- NbTi2Sn2S10 in C2/m, No. 12: r²SCAN+D3(BJ) unit-cell edge length a 13.12 Å, b lattice parameter 3.501 Å, unit-cell edge length c 13.79 Å, density 3.920 g/cm^3, average nearest-neighbor distance 2.442 Å, lattice angle β of the conventional cell 93.49 degrees
- NiAs-type PtSn in P63/mmc, No. 194, point defect Zr_Sn, 1 out of 16: r²SCAN+D3(BJ)-ATM DOS near EF (about ±0.4 eV) 0.338 states/eV per atom
- BaAuSn3 in I4mm: r2SCAN DOS near EF (about ±0.4 eV) 0.286 states/eV per atom
- PdTeI(001) slab in P42/mmc, No. 131, 11.2 Å thick film: WC (remark: doubtful: it includes the strain energy of another functional's geometry) surface energy 0.16 J/m²
- BeCdSe2(010) slab in Pmc21, No. 26, 13.9 Å thick film: r²SCAN+D3(BJ)-ATM ionization energy 5.69 eV
- ordered Mg0.2Hg0.8Se in I-4m2, No. 119: AM05 (remark: doubtful: it includes the strain energy of another functional's geometry) E_f -0.48 eV/atom
- Ni3Sn-type Ni3In, point defect As_In, 1 out of 6: HSE06 degree of spin polarisation around EF -27.95 %, largest atomic spin magnetic moment 0.629 Bohr magnetons
- TiMoCu(100) slab in P4/nmm, No. 129, 7.8 Å thick film: r²SCAN+D3(BJ) DOS near EF (about ±0.2 eV) 0.905 states/eV per atom
- HfSnGe2O8(100) slab in Imm2, No. 44, 9.8 Å thick film: HISS theoretical band gap 3.60 eV
- K2OsO2Cl4 in I4/mmm, No. 139, point defect Br_Cl, 1 out of 16: r²SCAN+D3(BJ) substitution energy 0.35 eV
- LaAgSeTe(11-20) slab in R-3m, No. 166, 4.7 Å thick film: LDA (remark: doubtful: it includes the strain energy of another functional's geometry) surface energy 0.46 J/m²
- Cd2Zn3SSe4(100) slab in C2, No. 5, 4.6 Å thick film: HISS (remark: doubtful: it includes the strain energy of another functional's geometry) surface energy 0.66 J/m²
- VMoO5 in P4/n, No. 85: r²SCAN+rVV10 largest atomic spin magnetic moment 0.725 Bohr magnetons [experimental value: ordered moment 0.41 μB (for V, 2 K, neutron powder diffraction)]
- LaSbO4 in I41/a, No. 88: SevenNet-0 (machine-learned potential) atomic volume 14.7 Å³/atom
- MoCu(110) slab in P4/mmm, No. 123, 9.1 Å thick film: r²SCAN+rVV10 WF 4.37 eV
- Fe3Co2Pt3Ni4 in Pmm2, No. 25: r2SCAN DOS near EF (about ±0.4 eV) 0.502 states/eV per atom, degree of spin polarisation around EF -42.41 %, largest atomic spin magnetic moment 3.369 Bohr magnetons
- PtNi2Ga in I-4m2, (100) surface, 7.5 Å film: r2SCAN WF 4.93 eV
- Cu8In in I4/mmm, No. 139: r2SCAN unit-cell edge length a 7.800 Å, unit-cell edge length c 3.702 Å, density 9.191 g/cm^3, average nearest-neighbor distance 2.502 Å, Cu–neighbour distance averaged over the 12 closest atoms 2.599 Å
- Ba2Pt4Ga3Sb in C222, La substituting for Ba, 1 in 6: r2SCAN DOS near EF (about ±0.4 eV) 0.383 states/eV per atom
- ScGaMgO4 in R3m, No. 160, point defect Ag_Mg, 1 out of 4: PBEsol substitution energy 6.52 eV
- MgScGaS4 in Imma, No. 74, point defect P_S (next to 1 Ga, 1 Mg and 2 Sc), 1 out of 16: HSE06 theoretical maximum bandgap in the neighbourhood of the Fermi energy 0.805 eV, theoretical energy gap between occupied and unoccupied states 0.805 eV, net spin magnetization integrated over the cell 1 Bohr magnetons, largest atomic spin magnetic moment 0.429 Bohr magnetons
- ZrNbNiP in P21/m, (010) surface, 3.6 Å film: r2SCAN WF 3.39 eV
- Fe2Pd8Ag, (100)-oriented film, film thickness ~13 Å, plane indexed on the ordered lattice, Ru replacing the outermost Fe atoms: r2SCAN DOS near EF (about ±0.2 eV) 0.697 states/eV per atom, degree of spin polarisation around EF -38.57 %, largest atomic spin magnetic moment 3.549 Bohr magnetons
- TiPdTe4 in P-3m1, Pb substituting for Ti, 1 in 4: r²SCAN+rVV10 DOS near EF (about ±0.4 eV) 0.396 states/eV per atom
- NaZr2VF11 in C2/m, No. 12, point defect Cl_F (site 4 of 5), 1 out of 22: LDA net spin magnetization integrated over the cell 6 Bohr magnetons, largest atomic spin magnetic moment 2.623 Bohr magnetons
- ScAl2Si in I-4m2: HSEsol DOS near EF (about ±0.4 eV) 0.301 states/eV per atom
- CsLi3Nb4S12 in Im-3, No. 204: SCAN (remark: doubtful: it includes the strain energy of another functional's geometry) E_f -1.10 eV/atom
- Mn2AlSi in P4/mmm, No. 123, point defect As_Si, 1 out of 8: PBEsol unit-cell edge length a 2.874 Å, unit-cell edge length c 5.608 Å, mean distance between the dopant and its 8 nearest neighbours 2.394 Å, relative change in volume per atom 0.490 %
- BeZn3S2Se2 in R3m, No. 160: PBEsol average electron effective mass 0.17 mₑ
- Y3Co2Ni in P4/mmm: r²SCAN+rVV10 magnetization M 0.19 μB per atom
- Ca3Ag2Zn in Cmmm, (100) surface, 12.8 Å film: HSE06 theoretical band gap 0.00 eV
- Ir8In in I4/mmm, No. 139, point defect Ni_Ir (next to 2 In and 10 Ir), 1 out of 24: r2SCAN DOS near EF (about ±0.4 eV) 1.095 states/eV per atom